DFT results

Measurements on ZnO (P63mc) find a volume of 11.90 Å³/atom (293 K, diffraction). Calculations on ZnO with B3LYP yield a cell volume per atom of 12.3 Å³/atom.
With r²SCAN0, we obtain for hexagonal V<sub>2</sub>CAs (P6<sub>3</sub>/mmc) a cell volume per atom of 11.4 Å³/atom.
Calculations on cubic CeOs<sub>4</sub>P<sub>12</sub> (Im-3) with PBE0 yield a cell volume per atom of 15.3 Å³/atom.
As measured, ZrSe3 (P21/m) has a volume of 23.74 Å³/atom (diffraction). With vdW-DF3-opt2, we obtain for monoclinic ZrSe<sub>3</sub> (P2<sub>1</sub>/m) a cell volume per atom of 23.6 Å³/atom.
In the lab, CdCr2S4 (Fd-3m) shows a volume of 19.05 Å³/atom (diffraction). With vdW-DF3-opt2, we obtain for spinel CdCr<sub>2</sub>S<sub>4</sub> (Fd-3m) a cell volume per atom of 19.1 Å³/atom.
With B3LYP, we obtain for hexagonal Lu<sub>5</sub>Ge<sub>3</sub> (P6<sub>3</sub>/mcm) a cell volume per atom of 23.8 Å³/atom.
In experiments on Fe2P (P-62m), the volume is 11.42 Å³/atom (85 K, diffraction). With vdW-DF-cx, we obtain for Fe2P (P-62m) a cell volume per atom of 10.7 Å³/atom.
Measurements on Zr2Ni (I4/mcm) find a volume of 18.32 Å³/atom (diffraction). Calculations on C16 Zr<sub>2</sub>Ni with rVV10 yield a cell volume per atom of 18.8 Å³/atom.
Measurements on ZnWO4 (P2/c) find a volume of 11.07 Å³/atom (293 K, diffraction). Calculations on monoclinic ZnWO<sub>4</sub> with HSE06+D3 yield a cell volume per atom of 10.8 Å³/atom.
When CuInTe2 (I-42d) is measured, the volume is 29.33 Å³/atom (diffraction). With DFT-PBEsol, we obtain for tetragonal CuInTe<sub>2</sub> (I-42d) a cell volume per atom of 29.6 Å³/atom.
As measured, MoO3 (Pnma) has a volume of 12.68 Å³/atom (diffraction). Calculations on alpha-MoO<sub>3</sub> (Pnma) with DFT-PBE (remark: it relaxed far from the starting structure) yield a cell volume per atom of 15.2 Å³/atom.
As measured, Na2ZnSn2S6 (Fdd2) has a volume of 25.28 Å³/atom (293 K, diffraction). Calculations on Na2ZnSn2S6 (Fdd2) with vdW-DF-cx yield a cell volume per atom of 25.2 Å³/atom.
With B3LYP, we obtain for Ni3Sn-type Mg<sub>3</sub>Cd a cell volume per atom of 22.2 Å³/atom.
Calculations on hexagonal Mn<sub>3</sub>Ge with B3LYP yield a cell volume per atom of 16.4 Å³/atom.
As measured, Ca3ZrSi2O9 (P21/c) has a volume of 13.05 Å³/atom (diffraction). With BLYP, we obtain for baghdadite (Ca<sub>3</sub>ZrSi<sub>2</sub>O<sub>9</sub>) a cell volume per atom of 13.7 Å³/atom.
Measurements on Ce15B8N25 (R-3c) find a volume of 13.38 Å³/atom (diffraction). Calculations on rhombohedral Ce<sub>15</sub>B<sub>8</sub>N<sub>25</sub> (R-3c) with DFT (LDA) yield a cell volume per atom of 11.8 Å³/atom.
When Ba2B6O9(OH)4 (P21) is measured, the volume is 9.86 Å³/atom (296 K, diffraction). Calculations on monoclinic Ba<sub>2</sub>B<sub>6</sub>O<sub>9</sub>(OH)<sub>4</sub> (P2<sub>1</sub>) with optB86b-vdW yield a cell volume per atom of 9.9 Å³/atom.
Experiment gives BaSnS2 (P21/c) a volume of 28.57 Å³/atom (diffraction). Calculations on BaSnS2 (P21/c) with DFT-PBEsol yield a cell volume per atom of 28.1 Å³/atom.
Calculations on trigonal MgBr<sub>2</sub> (P-3m1) with B3LYP (remark: it relaxed far from the starting structure) yield a cell volume per atom of 47.0 Å³/atom.
Calculations on A15 Mo<sub>3</sub>Al (Pm-3n) with r²SCAN+D3 yield a cell volume per atom of 14.9 Å³/atom.
In experiments on Sr2CaWO6 (P21/c), the volume is 13.84 Å³/atom (293 K, diffraction). With PBE+U, we obtain for double perovskite Sr<sub>2</sub>CaWO<sub>6</sub> (P2<sub>1</sub>/c) a cell volume per atom of 14.2 Å³/atom.
With LAK, we obtain for tetragonal YNi<sub>2</sub>B<sub>2</sub>C (I4/mmm) a cell volume per atom of 11.1 Å³/atom.
Measurements on CoP3 (Im-3) find a volume of 14.33 Å³/atom (diffraction). With BLYP, we obtain for cubic CoP<sub>3</sub> (Im-3) a cell volume per atom of 15.3 Å³/atom.
Calculations on CoFe2O4 (Imma) with r²SCAN+U, at 300 K with vibrations yield a cell volume per atom of 10.7 Å³/atom.
With DFT (LDA), we obtain for inverse spinel CuFe<sub>2</sub>O<sub>4</sub> (Imma) a cell volume per atom of 9.3 Å³/atom.
As measured, BeCl2 (Ibam) has a volume of 22.58 Å³/atom (diffraction). With HSEsol, we obtain for SiS2-type BeCl<sub>2</sub> a cell volume per atom of 25.7 Å³/atom.
Experimentally, SiC (F-43m) has a volume of 10.35 Å³/atom (diffraction). Calculations on β-SiC with vdW-DF2 yield a cell volume per atom of 10.8 Å³/atom.
When BaBr2 (Pnma) is measured, the volume is 33.90 Å³/atom (diffraction). Calculations on cotunnite-type BaBr<sub>2</sub> with B3LYP yield a cell volume per atom of 37.2 Å³/atom.
In experiments on BiOCl (P4/nmm), the volume is 18.59 Å³/atom (diffraction). With r²SCAN+rVV10, we obtain for tetragonal BiOCl (P4/nmm) a cell volume per atom of 18.6 Å³/atom.
In experiments on SrZrO3 (Pnma), the volume is 13.79 Å³/atom (diffraction). Calculations on SrZrO3 (Pnma) with vdW-DF-cx yield a cell volume per atom of 13.8 Å³/atom.
Experimentally, HoN (Fm-3m) has a volume of 14.44 Å³/atom (diffraction). With DFT-r2SCAN, we obtain for rock-salt HoN a cell volume per atom of 14.3 Å³/atom.
With rev-vdW-DF2, we obtain for Heusler Pd<sub>2</sub>ZrAl (Fm-3m) a cell volume per atom of 16.6 Å³/atom.